1. rhombohedral K1 Lu1 O2 (R3̄m): HSE (remark: without LO-TO splitting) maximum zone-center phonon frequency (no LO-TO splitting) 501 1/cm
2. orthorhombic Cl1 Er3 O4 (Cmcm): r²SCAN (remark: without LO-TO splitting) maximum zone-center phonon frequency (no LO-TO splitting) 635 1/cm
3. BaCrTeO6 (C2): r²SCAN (remark: without LO-TO splitting) maximum zone-center phonon frequency (no LO-TO splitting) 711 1/cm
4. orthorhombic Br3 Pb1 Tl1 (Cmcm): HSEsol (remark: without LO-TO splitting) maximum zone-center phonon frequency (no LO-TO splitting) 144 1/cm
5. monoclinic Mg1 Mo2 O6 (P2₁/c): HSE (remark: without LO-TO splitting) maximum zone-center phonon frequency (no LO-TO splitting) 886 1/cm
6. rutile-type zirconium dioxide (P4₂/mnm): r²SCAN (remark: without LO-TO splitting) maximum zone-center phonon frequency (no LO-TO splitting) 778 1/cm [experiment: ZrO2 (monoclinic, P21/c): highest zone-centre phonon = 757 cm⁻¹ (highest Raman-active mode, Raman spectroscopy)]
7. triclinic As1 Cu1 O4 Pb1 (P1̄): r2SCANh (remark: without LO-TO splitting) maximum zone-center phonon frequency (no LO-TO splitting) 841 1/cm
8. BaLa2ZnO5 (I4/mcm): r²SCAN (remark: without LO-TO splitting) maximum zone-center phonon frequency (no LO-TO splitting) 622 1/cm
9. monoclinic Cu1 Mg2 O8 V2 (P2₁/c): r2SCAN+U (remark: without LO-TO splitting) maximum zone-center phonon frequency (no LO-TO splitting) 931 1/cm
10. rutile germania: r²SCAN (remark: without LO-TO splitting) maximum zone-center phonon frequency (no LO-TO splitting) 849 1/cm [experiment: highest zone-centre phonon = 873 cm⁻¹ (rutile-type, 300 K, micro-Raman spectroscopy)]
11. Al5Sb3Te3 (Cm): r²SCAN (remark: without LO-TO splitting) maximum zone-center phonon frequency (no LO-TO splitting) 343 1/cm
12. monoclinic strontium gallate (P2₁/c): r2SCANh (remark: without LO-TO splitting) maximum zone-center phonon frequency (no LO-TO splitting) 787 1/cm
13. orthorhombic calcium stannate: r2SCANh (remark: without LO-TO splitting) maximum zone-center phonon frequency (no LO-TO splitting) 746 1/cm
14. orthorhombic Ba1 O3 Zn2 (Immm): r²SCAN (remark: without LO-TO splitting) maximum zone-center phonon frequency (no LO-TO splitting) 552 1/cm
15. Zn2TiO4 (P4322): r2SCANh (remark: without LO-TO splitting) maximum zone-center phonon frequency (no LO-TO splitting) 728 1/cm [experiment: Zn2TiO4 (alloy, Fd-3m): highest zone-centre phonon = 721 cm⁻¹ (295 K, polarized Raman)]
16. orthorhombic In2 O5 Si1 (Pnnm): PBE0 (remark: without LO-TO splitting) maximum zone-center phonon frequency (no LO-TO splitting) 1004 1/cm